First-principles data

Crystal & Symmetry & Case & Functional & Remark & Calculated energy gap [eV] & experiment \\
\hline
Hf$_2$AlB$_6$ & P6/mmm & - & HSE06 & - & 0.0 & - \\
Y$_2$Sc$_2$In$_2$O & I4/mmm & - & r2SCAN & - & 0.0 & - \\
Sc$_5$AuCu$_4$ & P4/mmm & - & r2SCAN & - & 0.0 & - \\
CuGeO$_3$ (copper metagermanate) & C2/m & - & rVV10 & not the ground state & 0.3 & CuGeO3 (Pmma): optical gap 3.5 eV (roughly, at an unstated temperature, from the absorption edge) \\
BaMgAu2Zn & I-4m2 & (100) surface, 4.3 Å film & HISS & - & 0.0 & - \\
VFe$_2$Sn$_3$ & Cmmm & - & GAM & - & 0.0 & - \\
SrAlInGe$_2$O$_8$ & P3 & - & RS-DDH & - & 5.9 & - \\
Nb5Se4 & I4/m & (001) surface, 6.8 Å film & MS0 & - & 0.0 & bulk Nb5Se4 (I4/m): band gap 0 eV (a metal, no gap) \\
GaAl$_2$P$_3$ & Cc & - & r2SCAN & - & 1.9 & - \\
V3Co5 & Cmmm & - & PBEsol & - & 0.0 & - \\
Hf5C4N & I4/m & (110) surface, 10.3 Å film & HSE06 & - & 0.0 & - \\
Sc6PtSe5 & C2/m & (010) surface, 11.5 Å film & HSE06 & - & 0.2 & - \\
CaLaAgTe$_3$(010) & P2$_1$/m & 8.7 Å film & HSE06 & - & 1.8 & - \\
YSc3Ni4 & R-3m & (10-10) surface, 3.8 Å film & PBEsol & - & 0.0 & - \\
InGa$_2$PSb$_2$(010) & Cm & 4.2 Å film & HSE06 & - & 1.9 & - \\
Heusler GdCu$_2$In(110) & - & 4.6 Å film & PBEsol & - & 0.0 & - \\
BaIrO4 & C2/c & - & optPBE-vdW & doubtful: the gap is so narrow that the bands may be crossed or inverted & 0.1 & - \\
K$_2$Po (dipotassium polonide) & Fm$\bar{3}$m & (111) slab, 14.3 Å film & WC & - & 1.6 & - \\
Rh$_8$Al(110) & I4/mmm & 5.7 Å film & HSE06 & - & 0.0 & - \\
CoNi(001) & C2/m & 15.1 Å film & PBEsol & - & 0.0 & - \\
TlHfS$_2$F(010) & P2$_1$/m & 7.3 Å film & LDA & - & 2.3 & - \\
rocksalt tin monotelluride & - & - & rVV10 & doubtful: the gap is so narrow that the bands may be crossed or inverted & 0.1 & band gap 0.18 eV (NaCl type, at L) \\
Hf$_3$Ti$_3$Ge$_2$Si(10$\bar{1}$0) & P$\bar{6}$2m & 12.1 Å film & optB86b-vdW & - & 0.0 & - \\
LaTiSb$_2$(100) & P4/nmm & 12.7 Å film & r2SCAN & - & 0.0 & - \\
Mo$_4$Cr$_5$(110) & I4/mmm & 6.3 Å film & MS1 & - & 0.0 & - \\
TaCo4Ga3 & I4/mmm & (100) surface, 10.2 Å film & HSE06 & - & 0.0 & - \\
PbCd$_2$ZnSe$_4$ & Cm & - & r2SCAN+SOC & - & 0.5 & - \\
CaPb$_2$Te$_3$ & Immm & - & HSE12 & - & 1.8 & - \\
TaRh$_2$Zn(100) & I4/mmm & 8.1 Å film & r2SCAN+SOC & - & 0.0 & - \\
ordered PbSe$_{0.75}$Te$_{0.25}$ & Fmmm & - & mBJ & - & 0.8 & - \\
orthorhombic perovskite yttrium indate(001) & - & 5.5 Å film & PBEsol & - & 2.0 & bulk YInO3 (P63cm): band gap 3.8 eV (powder, diffuse reflectance edge) \\
WGeAs & C2/m & (010) surface, 6.5 Å film & r2SCAN & - & 0.0 & - \\